formula, space group, case, functional, remark, result, expt.
HgCd2Te2Se, "Cmc2_1, no. 36", -, r2SCAN+rVV10, -, total magnetic moment per atom 0.00 Bohr magnetons per atom, -
NaCdGe, P21/c, (10-2) surface, r²SCAN, -, work function φ 2.94 eV, -
TmPt2Si, Pnma, -, r²SCAN, 4f moments left out, total magnetic moment per atom 0.00 Bohr magnetons per atom, -
AlNbO4, "Pbcn, no. 60", -, r²SCAN, -, total magnetic moment per atom 0.00 Bohr magnetons per atom, -
BaNd2ZnO5, "I4/mcm, no. 140", -, r²SCAN, -, volume 14.7 Å3/atom, volume 14.72 Å³/atom (diffraction)
matlockite-type BaClF, "P4/nmm, no. 129", -, r2SCAN+rVV10, -, total magnetic moment per atom 0.00 Bohr magnetons per atom, -
Pd8Ga2Te, "P4/mmm, no. 123", -, r²SCAN, -, total magnetic moment per atom 0.00 Bohr magnetons per atom, -
CdGe2O5, P-1, -, a fit to the RPA's screening (on r2SCAN's bands), -, inverse screening radius 1.44 Å⁻¹, -
Nb2MoO8, "P1, no. 1", "point defect Vac_Nb^{0}, Nb-rich limit", r²SCAN, -, E_form 13.77 eV, -
Ta3GaN, "Cmcm, no. 63", -, r²SCAN, -, bulk elastic modulus 246 GPa, -
Ca2MgCu2, C2/c, (221) surface, r²SCAN, -, E_surf 0.83 J/m2, -
CuAsSe, "Pbcn, no. 60", -, r²SCAN, -, bulk elastic modulus 68 GPa, -
Na3GdI3Cl3, "R3, no. 146", -, "an estimate of Ce³⁺'s light (r2SCAN+U ΔSCF and a learned potential's force constants, scaled to measurement)", -, predicted energy of the 5d–4f luminescence of Ce³⁺ 3.32 eV, -
TlUF6, Fm-3m, (311) surface, r2SCAN+rVV10, perhaps lowered by a distortion, E_surf 0.16 J/m2, -
SrMg2N2, "P-3m1, no. 164", -, "the study of doping limits (r2SCAN, against HSE06's band edges)", -, "upper limit of the Fermi level under n-type doping, measured down from the CBM 0.21 eV; p-type Fermi-level pinning energy above the valence-band maximum 0.43 eV; max(n-type doping limit below CBM, p-type doping limit above VBM) 0.43 eV", -
BaSb2F12, "P-1, no. 2", -, HSE06+D3, -, calculated bandgap energy 7.56 eV, -
Sc10Ga3Sb3, "P-62m, no. 189", -, r2SCAN+rVV10, -, calculated bandgap energy 0.00 eV, -
Mo2CoB2, "Immm, no. 71", "(0 1 3) slab, non-spin-polarized", r²SCAN, -, E_surf 3.42 J/m2, -
AgCd2AlS4, "Pmn2_1, no. 31", -, r2SCAN+rVV10, -, volume 23.0 Å3/atom, -
AgAlSiTe4, "I-4, no. 82", -, r2SCAN+rVV10, -, shear elastic modulus 19 GPa; tensile modulus 49 GPa, -
Cu(BF4)F, "C2/c, no. 15", -, r²SCAN, -, maximum local moment m_max 0.76 μB; magnetisation μ0M 0.00 T; min(E_non-FM) − EFM -18 meV per magnetic atom, -
Nb2Se3, "P2_1/m, no. 11", -, r2SCAN+rVV10, -, crystal elongation from the Wulff construction 1.04; flatness of the Wulff construction 2.25; Wulff area ratio A_{hkl}/A_total for the dominant form 53 %; area-averaged γ of the equilibrium crystal shape (ECS) 0.577 J/m2; 5 nm particle formation energy -0.903 eV/atom; Wulff shape sphericity Ψ 0.77, -
n = 2 Ruddlesden–Popper Sr3Ti2O7, -, point defect K_Sr, "r2SCAN, against HSE06's band edges", -, donor level below the CBM 2.81 eV; acceptor ionisation energy (EA − EV) 0.63 eV; depth ΔE of the deepest defect level from the closer of Ec and Ev 0.63 eV, -
Mn3B, "Cmcm, no. 63", -, r²SCAN, -, heat of formation -0.22 eV/atom, -
α-SrGe(PO4)2, -, point defect Te_P, the study of a defect in HSE06 (with r2SCAN's lattice and size correction), -, "donor ionisation energy EC − ED calculated with HSE06 3.83 eV; HSE06 acceptor ionisation energy of the defect, measured from the top of the valence band 3.26 eV; deepest defect transition level measured from the nearer of the VBM and CBM (HSE06) 3.26 eV", -
CaV3O6, "P4_2/nmc, no. 137", -, r²SCAN, -, crystal elongation from the Wulff construction 1.08; flatness of the Wulff construction 1; Wulff area ratio A_{hkl}/A_total for the dominant form 25 %; area-averaged γ of the equilibrium crystal shape (ECS) 1.32 J/m2; 5 nm particle formation energy -2.697 eV/atom; Wulff shape sphericity Ψ 0.97, -
CuBe2GaTe4, I-42m, -, r²SCAN, -, heat of formation -0.39 eV/atom, -
orthorhombic LaInO3, "Pnma, no. 62", -, HSE06, -, calculated Eg^dir 4.34 eV; D_calc 7.16 g/cm^3; energy relative to the most stable decomposition products -15 meV per atom, -
Mg2IrCu3, "R-3m, no. 166", (01-12) slab, GGA-PBEsol, -, E_surf 1.62 J/m2, -
A15 Mo3Si, Pm-3n, (210) surface, r²SCAN, -, E_surf 2.90 J/m2, -
LuWO4, "P2/c, no. 13", -, r²SCAN, -, shear elastic modulus 69 GPa; tensile modulus 183 GPa, -
Ba3YMg4, "P4/mmm, no. 123", (1 1 1) slab, r²SCAN, -, work function φ 2.63 eV, -